Computed values

formula  space group  system  theory  remark  result  experimental value
K4PtGeF12  P-3m1  point defect H_{i}^0, 36-atom supercell  PBE0@PBE  doubtful  calculated widest band gap in the vicinity of the Fermi level 3.652 eV  -
SnSb2Te4  -  point defect Bi_{Sb} in a sheet, substituted fraction x = 1/8  HSE06@PBE  -  calculated widest band gap in the vicinity of the Fermi level 0.896 eV; calculated energy gap between occupied and unoccupied states 0.896 eV  -
MgZnSiO4  Imma  Sb substituting for Mg, 1 in 4  HSE06@PBE  doubtful  calculated widest band gap in the vicinity of the Fermi level 1.308 eV  -
Na9Sb2P  C2/m  point defect S_{Sb}, substituted fraction x = 1/4  DFT (PBEsol)  -  calculated widest band gap in the vicinity of the Fermi level 0.203 eV; calculated energy gap between occupied and unoccupied states 0.000 eV  -
Ba2SnS4  P21/c  point defect As_{S} (site 1 of 4), substituted fraction x = 1/16  DFT (PBE)  -  calculated widest band gap in the vicinity of the Fermi level 0.929 eV; calculated energy gap between occupied and unoccupied states 0.573 eV  -
SnGe3Si2N8  Pm  point defect Ga_{Ge} (site 2 of 3), substituted fraction x = 1/6  HSE06 hybrid DFT  -  calculated widest band gap in the vicinity of the Fermi level 2.679 eV; calculated energy gap between occupied and unoccupied states 0.000 eV; cell spin magnetic moment 1 μ_B; largest on-site spin moment 0.226 μ_B  -
Al3PAsSb  Cm  point defect Te_{Sb}, substituted fraction x = 1/6  DFT (PBE)  -  calculated widest band gap in the vicinity of the Fermi level 0.907 eV; calculated energy gap between occupied and unoccupied states 0.000 eV  -
Ga2TeSe  P-6m2  point defect Se_{i}^0, 32-atom supercell  r2SCAN+D3(BJ)  -  calculated widest band gap in the vicinity of the Fermi level 0.481 eV; calculated energy gap between occupied and unoccupied states 0.481 eV  GaTe0.5Se0.5 (alloy, monoclinic, C2/m): band gap 1.8 eV (nanostructure, photoluminescence)
YOCl  P4/nmm  at a (001) biaxial strain of -1.5%  HSE06@PBE  -  calculated widest band gap in the vicinity of the Fermi level 6.469 eV; calculated energy gap between occupied and unoccupied states 6.469 eV  -
1T-SnSSe  -  point defect As_{Se}, As doping level: 16.7%  HSE06 hybrid DFT  -  calculated widest band gap in the vicinity of the Fermi level 0.717 eV; calculated energy gap between occupied and unoccupied states 0.000 eV  SnSSe (alloy, P-3m1): band gap 1.59 eV (nanostructure, diffuse reflectance)
cuprite Cu2O  -  point defect F_{i}^0, 24-atom supercell  DFT (PBE)  -  calculated widest band gap in the vicinity of the Fermi level 0.319 eV; calculated energy gap between occupied and unoccupied states 0.000 eV  undoped Cu2O (Pn-3m): band gap 2.1 eV (298 K)
BaSi6N8O  Imm2  -  DFT-LDA  -  calculated widest band gap in the vicinity of the Fermi level 4.138 eV; calculated energy gap between occupied and unoccupied states 4.138 eV  -
rock-salt ScN  Fm-3m  -  mBJ  -  calculated widest band gap in the vicinity of the Fermi level 0.971 eV; calculated energy gap between occupied and unoccupied states 0.971 eV  band gap 0.9 eV
BiInO3  R32  -  HSE03  -  calculated widest band gap in the vicinity of the Fermi level 2.609 eV; calculated energy gap between occupied and unoccupied states 2.609 eV  -
SnGe3O8  Cmmm  -  r2SCANh  -  calculated widest band gap in the vicinity of the Fermi level 2.799 eV; calculated energy gap between occupied and unoccupied states 2.799 eV  -
K2Se3  Cc  point defect Se_{i}^0, 30-atom supercell  HSE06@PBE  -  calculated widest band gap in the vicinity of the Fermi level 1.538 eV; calculated energy gap between occupied and unoccupied states 1.538 eV  -
CuAu-I GaAlAs2  -  -  rSCAN  -  calculated widest band gap in the vicinity of the Fermi level 1.468 eV; calculated energy gap between occupied and unoccupied states 1.468 eV  -
Y2TaNbO8  C2  point defect N_{O} (site 2 of 4), N doping level: 6.25%  HSE06@PBE  -  calculated widest band gap in the vicinity of the Fermi level 2.967 eV; calculated energy gap between occupied and unoccupied states 2.002 eV; cell spin magnetic moment 1 μ_B; largest on-site spin moment 0.241 μ_B  -
Ga2PAs  R3m  point defect Ge_{As} (site 1 of 2), substituted fraction x = 1/8  DFT (PBE)  -  calculated widest band gap in the vicinity of the Fermi level 0.706 eV; calculated energy gap between occupied and unoccupied states 0.000 eV  undoped Ga2PAs (alloy, F-43m): band gap 2.0 eV (300 K)
beta-Li3PO4  Pmn21  Mn substituting for Li (site 1 of 2), 16.7% Mn  DFT (PBEsol)  doubtful: the cells may differ in a second way, such as a distortion that only some of them made, so their differences needn't come from the stated change  calculated widest band gap in the vicinity of the Fermi level 1.737 eV; calculated energy gap between occupied and unoccupied states 1.014 eV  undoped Li3PO4 (Pnma): optical gap 8.16 eV (single crystal, 293 K, optical absorption edge at K = 100 cm-1)
TiSiO4  C2/m  point defect V_{Ti}^0, 36-atom supercell  r2SCAN meta-GGA  -  calculated widest band gap in the vicinity of the Fermi level 2.299 eV; calculated energy gap between occupied and unoccupied states 0.755 eV  -
ScTaO4  Cmmm  point defect V_{Sc}^0, 24-atom supercell  DFT (PBE)  -  calculated widest band gap in the vicinity of the Fermi level 2.395 eV; calculated energy gap between occupied and unoccupied states 0.000 eV  -
SiGe  Cm  -  HSE06 hybrid DFT  -  calculated widest band gap in the vicinity of the Fermi level 1.222 eV; calculated energy gap between occupied and unoccupied states 1.222 eV  Si0.5Ge0.5 (alloy, amorphous): optical gap 1.43 eV (film, hydrogenated a-Si,Ge:H, about 50 at.% Ge, magnetron sputtered, Tauc plot)
α-V2O5  Pmmn  -  HSE06 hybrid DFT  -  calculated widest band gap in the vicinity of the Fermi level 3.370 eV; calculated energy gap between occupied and unoccupied states 3.370 eV  band gap 2.24 eV (single crystal, semiconducting state)
GaAlPSb  R3m  -  PBE0@PBE  -  calculated widest band gap in the vicinity of the Fermi level 1.522 eV; calculated energy gap between occupied and unoccupied states 1.522 eV  -
ScBiSb2Te6  -  point defect Pb_{Sb} (site 1 of 2) in a sheet, substituted fraction x = 1/4  HSE06 hybrid DFT  -  calculated widest band gap in the vicinity of the Fermi level 1.163 eV; calculated energy gap between occupied and unoccupied states 0.000 eV  -
W2SSe2Te  P3m1  point defect Te_{Se}^0 (site 1 of 2), 24-atom supercell  HSE06@PBE  -  calculated widest band gap in the vicinity of the Fermi level 1.006 eV; calculated energy gap between occupied and unoccupied states 1.006 eV  -
Ga2BiSe4  P4/nnc  neutral Ga interstitial, 28-atom cell  r2SCAN meta-GGA  -  calculated widest band gap in the vicinity of the Fermi level 1.611 eV; calculated energy gap between occupied and unoccupied states 0.000 eV  -
ScCl3  R-3  neutral Sc vacancy, under +1.5% of biaxial strain in the (0001) plane, 32-atom cell  HSE06 hybrid DFT  -  calculated widest band gap in the vicinity of the Fermi level 2.672 eV; calculated energy gap between occupied and unoccupied states 2.487 eV; cell spin magnetic moment 3 μ_B; largest on-site spin moment 0.401 μ_B  -
InGaZnO4  Imma  point defect Zn_{In}^0, 28-atom supercell  HSE06 hybrid DFT  -  calculated widest band gap in the vicinity of the Fermi level 2.541 eV; calculated energy gap between occupied and unoccupied states 0.000 eV; cell spin magnetic moment 1 μ_B; largest on-site spin moment 0.138 μ_B  undoped InGaZnO4 (R-3m): band gap 3.27 eV (powder, optical gap)
HfTiZr2O8  P-42m  point defect V_{O}^0 (4-fold site), 24-atom supercell  HSE03  -  calculated widest band gap in the vicinity of the Fermi level 2.864 eV; calculated energy gap between occupied and unoccupied states 1.647 eV  -
GeSiO4  Pmmm  point defect Ga_{Ge} (site 2 of 2), substituted fraction x = 1/6  PBE+D3(BJ)  -  calculated widest band gap in the vicinity of the Fermi level 2.936 eV; calculated energy gap between occupied and unoccupied states 0.000 eV  -